SnSi2O6 (C2), +2% uniaxial strain along [001], other dimensions held / HSE06@PBE / calculated band gap 5.20 eV
BaSrTi2O6 (Pm), at 2 GPa / r2SCAN / calculated band gap 2.52 eV; vs measured: Ba0.5Sr0.5TiO3 (alloy, Pm-3m): optical gap = 3.96 eV (film)
PbRuO<sub>4</sub> (P-42<sub>1</sub>m, tetragonal), -1% (100) biaxial strain / PBEsol / lattice constant c 6.579 Å / density 8.375 g/cm³ / mean distance to the nearest neighbour 1.967 Å / shortest distance from Ru to its first shell of neighbours 1.921 Å / longest distance from Ru to its first shell of neighbours 1.988 Å / strain normal to the (100) plane 1.416 %
bismuth oxysulfide (Bi<sub>2</sub>O<sub>2</sub>S) (I4/mmm, tetragonal), lattice parameters set to Bi<sub>2</sub>O<sub>2</sub>Se values / PBEsol (remark: without LO-TO splitting) / highest zone-center phonon frequency 430 cm-1
Sn<sub>2</sub>Ge<sub>3</sub>C<sub>7</sub> (P3m1, trigonal) / AM05 / density of states within about 0.4 eV of the Fermi level 0.123 states/eV per atom
ordered In<sub>0.2</sub>Ga<sub>0.8</sub>As (R3m, rhombohedral), under an applied pressure of 8 GPa / PBEsol / lattice constant a 3.928 Å / lattice constant c 48.34 Å / density 5.927 g/cm³ / mean distance to the nearest neighbour 2.387 Å / shortest distance from In to its first shell of neighbours 2.492 Å / longest distance from In to its first shell of neighbours 2.538 Å
MgB2SnO6 (R-3) / PBE / static dielectric constant 8.8
Cu<sub>2</sub>ZnSnSSe<sub>3</sub> (Cm, monoclinic), +3% (001) biaxial strain / HSE06 / calculated smallest direct gap 0.547 eV; vs measured: Cu2ZnSn(S0.25Se0.75)4 (alloy, kesterite, I-4): optical gap = 1.1 eV (film, solar cell absorber, S/(S+Se) ratio by EDS, external quantum efficiency)
Ag<sub>3</sub>AsSe<sub>3</sub> (R3c, rhombohedral), under an applied pressure of 4.5 GPa / PBEsol / volume 20.0 Å³/atom; vs measured: Ag3AsSe3 (R3c) at ambient pressure: volume = 23.06 Å³/atom (diffraction)
TiPtS<sub>4</sub> (P3m1, trigonal) / PBE+D3(BJ) / lowest optical phonon at the zone centre (negative if imaginary) 31.49 cm⁻¹
Zn2AsBr (No. 3), +0.8% biaxial strain in the (001) plane / PET-MAD-S 1.6+D3(BJ) (machine-learned potential) / volume 23.0 Å³/atom
LaScAl<sub>2</sub>O<sub>6</sub> (R32, rhombohedral) / PBE (remark: without LO-TO splitting) / highest zone-center phonon frequency 732 cm-1